Task: estimate the HSE06@PBE result for hexagonal YAlO3 (P63/mmc) (-0.8% uniaxial strain along [1-100]).
Answer: calculated direct band gap 5.771 eV

Q: What does HSE06@PBE give for tetragonal LiInO2 (ε_[001] = +2%, uniaxial)?
A: The calculated direct band gap is 4.010 eV.

Q: What does revPBE give for YScGaN3 (Imm2, orthorhombic)?
A: The calculated direct band gap is 1.690 eV.

Q: What does BLYP give for monoclinic ZrO2 (P2_1/c, monoclinic) (-1% equibiaxial strain in (001))?
A: The calculated direct band gap is 3.793 eV.
Measurements on unstrained ZrO2 (monoclinic, P21/c) find a smallest direct gap of 5.3 eV (electron energy loss spectroscopy).

Q: What does HSE06@PBE give for B4SbP3 (P-43m, cubic) (+2% equibiaxial strain in (110))?
A: The calculated direct band gap is 1.392 eV.

Q: What does PBEsol+D3 give for orthorhombic tridymite (SiO2) (C2221) (+0.75% uniaxial strain along [100])?
A: The calculated direct band gap is 5.990 eV.
In experiments on unstrained SiO2 (P42/mnm), the optical gap is 8.75 eV (single crystal, 290 K, optical absorption threshold).

Q: What does HSE06@PBE give for SrZrO3 (Cm, monoclinic)?
A: The calculated direct band gap is 5.427 eV.

Task: estimate the HSE result for cubic CdTe.
Answer: calculated direct band gap 1.552 eV
When it is measured, the band gap is 1.5 eV (sphalerite, at Γ).

Task: estimate the HSE06@PBE result for NiAs-type BaO (P63/mmc) (-2.4% uniaxial strain along [1-100]).
Answer: calculated direct band gap 3.948 eV
Experimentally, unstrained BaO (NaCl type, Fm-3m) has a smallest direct gap of 3.98 eV (single crystal, 2 K, direct gap at X point).

Q: What does HSE give for γ-CuI (F-43m, cubic) (P = 2 GPa)?
A: The calculated direct band gap is 2.775 eV.
Measurements on CuI (F-43m) at ambient pressure find a band gap of 2.95 eV (298 K).

Q: What does HSE06@PBE give for InAlO3 (R3m, rhombohedral) (-1% equibiaxial strain in (11-20))?
A: The calculated direct band gap is 4.191 eV.

Q: What does HSE06@PBE give for TaNbS5 (P2/m, monoclinic)?
A: The calculated direct band gap is 1.270 eV.

Q: What does PBE0@PBE give for In2AlP3 (Imm2, orthorhombic)?
A: The calculated direct band gap is 2.702 eV.

Task: estimate the HSE06@PBE result for AlInN2 (R3m, rhombohedral) (-1% equibiaxial strain in (0001)).
Answer: calculated direct band gap 1.896 eV
Measurements on Al0.5In0.5N (alloy, wurtzite, P63mc) find an optical gap of 2.56 eV (film, sputtered on sapphire, degenerate n-type 10^20-10^21 cm-3, Burstein-Moss shifted).

Q: What does WC give for CdHgBe2S4 (P3m1) (+1.5% uniaxial strain along [0001])?
A: The calculated direct band gap is 0.696 eV.

Task: estimate the WC result for SrAgSF (P4/nmm) (-1.2% uniaxial strain along [001]).
Answer: calculated direct band gap 1.205 eV

Q: What does PBE+D3(BJ) give for ZrGeTe4 (Cmc2_1, orthorhombic) (remark: doubtful: the gap is so narrow that the bands may be crossed or inverted)?
A: The calculated direct band gap is 0.188 eV.

Task: estimate the HSE result for PbTiO3 (Amm2, orthorhombic).
Answer: calculated direct band gap 3.714 eV

Q: What does HSE06@PBE give for alpha-cristobalite-like CO2 (P41212) (-2.4% biaxial strain in the (001) plane)?
A: The calculated direct band gap is 9.238 eV.

Q: What does rSCAN give for In2Ga3N5 (C2, monoclinic)?
A: The calculated direct band gap is 1.123 eV.
Experiment gives In2Ga3N5 (alloy, P63mc) a band gap of 2.05 eV (film, optical transmission).

Task: estimate the r²SCAN result for calcite-type AlBO3.
Answer: calculated direct band gap 6.962 eV

Task: estimate the LDA result for TiSiO4 (P2) (+3% biaxial strain in the (010) plane, other dimensions held).
Answer: calculated direct band gap 3.409 eV

Q: What does HSEsol give for Hf2ZrTiS8 (I-42m)?
A: The calculated direct band gap is 1.573 eV.

Task: estimate the revPBE result for Pb2TeSe (P4/mmm, tetragonal).
Answer: calculated direct band gap 0.214 eV
In experiments on PbSe0.5Te0.5 (alloy, Fm-3m), the band gap is 0.3 eV (300 K, optical gap).

Task: estimate the PBE+D3(BJ) result for CdCl2 (R-3m, rhombohedral).
Answer: calculated direct band gap 3.620 eV
In experiments on CdCl2 (R-3m), the band gap is 6.4 eV (single crystal, near-normal-incidence reflectance).

Task: estimate the AM05 result for Ba3PbNb2O9 (P63/mmc) (+1% biaxial strain in the (0001) plane, other dimensions held).
Answer: calculated direct band gap 2.910 eV

Task: estimate the LDA result for zinc-blende GaN (P = 4.5 GPa).
Answer: calculated direct band gap 2.087 eV
Experimentally, GaN (zincblende, F-43m) at ambient pressure has a band gap of 3.3 eV (low temperature).

Task: estimate the HSEsol result for TaNb2VO10 (Pm) (-2% uniaxial strain along [010]).
Answer: calculated direct band gap 3.307 eV

Q: What does PBEsol+D3 give for Ga2AlN3 (Cm, monoclinic)?
A: The calculated direct band gap is 2.463 eV.
In the lab, Ga2AlN3 (alloy, P63mc) shows a band gap of 4.09 eV (film, photoluminescence peak).

Task: estimate the r²SCAN0 result for In4AlBAs6 (P3m1, trigonal).
Answer: calculated direct band gap 0.576 eV

Q: What does GW (G0W0 from PBE) give for wurtzite AlP (P = 4 GPa)?
A: The calculated direct band gap is 3.464 eV.
Experimentally, AlP (F-43m) at ambient pressure has a smallest direct gap of 3.6 eV (298 K).

Q: What does GW (G0W0 from PBE) give for InAl2P3 (I-4m2) (on the lattice of InAl2As3)?
A: The calculated direct band gap is 2.282 eV.